{"compound": "GaAlAsP", "space_group": "I212121", "system": "Te substituting for As, 1 in 8", "method": "r2SCAN", "calculated widest gap near the Fermi level [eV]": 1.625, "calculated gap between filled and empty levels [eV]": 0.000}
{"compound": "HfZrO4", "space_group": "P-4m2", "system": "-0.75% biaxial strain in the (001) plane", "method": "PBEsol", "calculated widest gap near the Fermi level [eV]": 4.308, "calculated gap between filled and empty levels [eV]": 4.308}
{"compound": "CuAu-ordered CuInSe2", "system": "neutral O at an interstitial site, 32-site supercell", "method": "B3LYP", "calculated widest gap near the Fermi level [eV]": 1.028, "calculated gap between filled and empty levels [eV]": 1.028, "experiment": "CuInSe2 (phase not stated): band gap 1.04 eV (direct, p-type)"}
{"compound": "GaB2P3", "space_group": "Cmc21", "method": "PBE", "calculated widest gap near the Fermi level [eV]": 0.266, "calculated gap between filled and empty levels [eV]": 0.266}
{"compound": "Si", "method": "PBE", "calculated widest gap near the Fermi level [eV]": 0.615, "calculated gap between filled and empty levels [eV]": 0.615, "experiment": "band gap 1.12 eV (diamond cubic, 300 K, absorptance spectroscopy with Tauc analysis)"}
{"compound": "WMoS2Se2", "space_group": "P-6m2", "method": "PBE0@PBE", "calculated widest gap near the Fermi level [eV]": 1.986, "calculated gap between filled and empty levels [eV]": 1.986, "experiment": "WMoS2Se2 (alloy, P63/mmc): optical gap 1.74 eV (nanostructure, UV-Vis absorbance)"}
{"compound": "Sc4AlN5", "space_group": "C2/m", "system": "neutral Sc monovacancy (site 1 of 2), 30-site supercell", "method": "PBEsol", "calculated widest gap near the Fermi level [eV]": 0.609, "calculated gap between filled and empty levels [eV]": 0.000}
{"compound": "Sn4S5Se3", "space_group": "Cm", "system": "neutral S-on-Se antisite (site 2 of 2), 24-site supercell", "method": "PBE0@PBE", "calculated widest gap near the Fermi level [eV]": 2.034, "calculated gap between filled and empty levels [eV]": 2.034, "experiment": "undoped SnS1.25Se0.75 (alloy, P-3m1): optical gap 1.71 eV (300 K, piezoreflectance)"}